hexagonal Mg3AsN [P63/mmc] / DFT (r2SCAN) / heat of formation -0.80 eV per atom
triclinic Hf2Ti9SbO24 [P1] / hybrid DFT (HSE06) / D_calc 5.59 g/cm³ / E_compound − E_competing phases 54 meV per atom
L21 Ni2ZnGe / DFT (r2SCAN) / heat of formation -0.21 eV per atom
monoclinic AuAlF8 [P21] / r2SCAN+rVV10 / atomic volume 12.4 Å³ per atom
orthorhombic Sr4Fe4O11 [Cmmm] / r2SCAN+U / largest atomic magnetic moment 3.84 μB / spontaneous magnetization 0.00 T / energy of the lowest non-ferromagnetic order relative to the ferromagnetic state -119 meV per magnetic atom; vs experimental value: ordered moment 3.55 μB (for Fe, the largest, as the other Fe site stays paramagnetic)
monoclinic Y3W2SbO12 [Pc] / DD-r2SCANH with spin-orbit coupling / calculated electronic band gap 3.33 eV
ScSnSbO6 [P42nm] / DFT (r2SCAN) / calculated electronic band gap 2.75 eV
orthorhombic MnTi2O6 [Pnnm] / DFT (r2SCAN) / largest atomic magnetic moment 2.50 μB / spontaneous magnetization 0.00 T / energy of the lowest non-ferromagnetic order relative to the ferromagnetic state -5 meV per magnetic atom
trigonal Ti2Ni7 [P-31m] / DFT (r2SCAN) / G 103 GPa / E 267 GPa
rhombohedral RbGeBr3 [R3c] / HSE06+D3 / magnetization M 0.00 μ_B/atom
tetragonal FeBe [P4/mmm], (101) surface / DFT (r2SCAN) / E_surf 2.56 J/m^2
In3Te2 [P-3m1] / DFT (r2SCAN) (remark: on (0001)) / potential of zero charge (r2SCAN) 0.31 V / double layer capacitance per unit area, Cdl, from r²SCAN 13.0 μF/cm²
monoclinic PtAg2 [C2/m], (201) surface / r2SCAN+rVV10 / E_surf 1.52 J/m^2
trigonal Mg3Cd2Sc10Zr2Te21Se3 [P3m1], ISPIN = 1 / r2SCAN+rVV10 / atomic volume 30.9 Å³ per atom
tetragonal Sr4Bi2Te [I-42d] / hybrid DFT (HSE06) / calculated smallest direct band-gap energy Eg,dir 1.53 eV / calculated Eg^SOC 1.03 eV
monoclinic Pb15Zr16TeO48 [Cm] / hybrid DFT (HSE06) / calculated Eg^SOC 2.11 eV
cubic ScTe [Fm-3m] / r2SCAN+rVV10 / D_calc 5.70 g/cm³ / cohesive energy of the solid 4.65 eV per atom / N(EF) 0.726 per eV per atom; vs experimental value: ScTe (hexagonal, P63/mmc): density 5.65 g/cm³ (298 K)
monoclinic Zn3TeO4F4 [P2/m] / r2SCAN+rVV10 / bulk modulus K 137 GPa
HgAl4 [R-3m], (0001) surface / the study of adsorption in HSE06+D4 (starting from r2SCAN's structures) / oxygen adsorption energy E_ads at the HSE06-D4 level 2.98 eV
BaSn2P2 [R-3m] / r2SCAN+rVV10 / D_calc 5.30 g/cm³ / E_compound − E_competing phases 6 meV per atom / cohesive energy of the solid 3.86 eV per atom
tetragonal Co8Mn7CrS16 [P-4] / DFT (r2SCAN) / G 22 GPa / E 60 GPa
orthorhombic TcP [Pnma] / DFT (r2SCAN) / heat of formation -0.63 eV per atom
rhombohedral SbTe2 [R-3m] / r2SCAN+D4 / D_calc 6.41 g/cm³ / E_compound − E_competing phases 57 meV per atom / N(EF) 0.41 per eV per atom
rhombohedral InZr4N5 [R-3m], H interstitial defect / DFT (r2SCAN) / binding energy Eb of one inserted H atom -0.37 eV / ΔV on adding one H atom 18.1 Å³ / net spin moment change of the simulation cell after inserting one hydrogen atom 0.00 μB